Within MACE-MPA-0 (machine-learned potential), PbY₂Te₄ [C2/m] is found to have an arithmetic mean of the Voigt and Reuss shear moduli of 15.66 GPa, a Young's modulus E in the Hill approximation of 40.29 GPa, a ν_VRH of 0.286, a vL (polycrystal) of 3.024 km s⁻¹, a speed of sound (shear waves, polycrystal) of 1.654 km s⁻¹ and an elastic Debye temperature θD of 164.6 K. the NiCrN₂(110) surface [I4̄2d] (7.6 Å film) was studied in LDA, where its mean density of states in a window of roughly ±0.2 eV centred on EF equals 0.573 states/eV per atom, its spin polarization near the Fermi level equals 7.64 % and its maximum spin magnetic moment on a single atom equals 0.358 Bohr magnetons. Within r2SCAN+D3(BJ), the HfN(101̄0) surface [P6₃/mmc] (13.5 Å film) is found to have a mean density of states in a window of roughly ±0.2 eV centred on EF of 0.316 states/eV per atom. The (110) surface of SnPo [F-43m] (10.2 Å film) was studied in r2SCAN (remark: doubtful: the cells may differ in a second way, such as a distortion that only some of them made, so their differences needn't come from the stated change), where its surface energy γ equals 0.0 J/m2. Within PBEsol, the (100) surface of Ti2Pt2In [P4/mbm] (7.4 Å film) is found to have a surface energy γ of 2.1 J/m2. Ag5Sn [R32] was studied in HSE06, where its mean atomic volume equals 19 A^3/atom. A Bi_Zr center in a sheet of NbZrSe₄ (1 in 6) was studied in HSE06, where its substitution energy equals 3.6 eV. Within r2SCAN+D3(BJ), a S_Se (q = 0) center (next to 3 Mo) in Mo₃NbS₄Se₄ [P6̄m2] (36-atom cell, from the pure elements) is found to have a defect formation energy of -0.4 eV. Within PET-OMAD-S (machine-learned potential), the AlPd₂Sr(101̄0) surface [P6₃/mmc] (7.5 Å film) is found to have a surface energy γ of 1.3 J/m2. ordered NbTe₀.₅Se₀.₅S [Pm] was studied in SCAN+rVV10 (remark: doubtful: it includes the strain energy of another functional's geometry), where its energy of mixing ΔE_mix (reference states: NbSeS and NbTeS, both in space group R3m) equals -8.181 meV atom⁻¹. A Vac_N (q = 0) center (site 1 of 5) in W₂Ta₃N₅ [Amm2] (50-atom cell, from the pure elements) was studied in PBEsol, where its defect formation energy equals 2.4 eV. the TlAg₂AsS₄(010) surface [I222] (10.1 Å film) was studied in HISS, where its calculated smallest direct gap equals 2.604 eV. Within TPSSh, a neutral O vacancy in RbVOBr4 [C2] (28-atom cell) is found to have a calculated energy gap between occupied and unoccupied states of 1.321 eV, a total spin moment ms of the cell of 2 Bohr magnetons and a maximum spin magnetic moment on a single atom of 1.118 Bohr magnetons. A neutral Pd-on-Mg antisite in MgPd2Ga [Fm-3m] (32-atom cell) was studied in PBEsol, where its mean density of states in a window of roughly ±0.4 eV centred on EF equals 0.402 states/eV per atom. The (11-20) surface of Ca2Cu2PAs [P-6m2] (4.1 Å film) was studied in optB86b-vdW, where its calculated bandgap energy equals 0.8 eV. Within HISS, the (11-20) surface of CsAgTeCl6 [P312] (6.9 Å film) is found to have an electron affinity (EA) of 4.0 eV. Experiment gives undoped CdAg2SiS4 (Pmn21) a band gap of 2.56 eV (powder, diffuse reflectance). Within HSE06, a Se_Cd center in wurtz-stannite CdAg₂SiS₄ (1 in 4) is found to have a calculated widest DOS gap near the Fermi level EF of 2.305 eV and a calculated energy gap between occupied and unoccupied states of 2.305 eV. Within v2-sregTM, a Niᵢ (q = 0) center in NiCo₄WSi₉ [R3m] (45-atom cell) is found to have a mean density of states in a window of roughly ±0.4 eV centred on EF of 0.326 states/eV per atom. Within r2SCAN, Hf2PtSi2 [P4/mbm] is found to have an a of 6.345 Å and a c of 4.056 Å. A Vac_Hf (q = 0) center in HfLaGe₃ [P6₃/mmc] (30-atom cell) was studied in r2SCAN, where its mean density of states in a window of roughly ±0.4 eV centred on EF equals 0.348 states/eV per atom. Within Stillinger-Weber (force field), ordered Cd₀.₂₅Hg₀.₇₅Te [Pmn2₁] is found to have a bulk modulus K of 42 GPa. Within r2SCAN+rVV10, rock-salt NbC [Fm-3m] is found to have a mean density of states in a window of roughly ±0.4 eV centred on EF of 0.350 states/eV per atom. the Ga₂PdPtCa(100) surface [P4/nmm] (4.1 Å film) was studied in r2SCAN+SOC, where its work function equals 3.8 eV. Within PBEsol, the (100) surface of ThCo2P2 [P4/nmm] (6.0 Å film) is found to have a mean density of states in a window of roughly ±0.2 eV centred on EF of 0.823 states/eV per atom and a maximum spin magnetic moment on a single atom of 0.025 Bohr magnetons.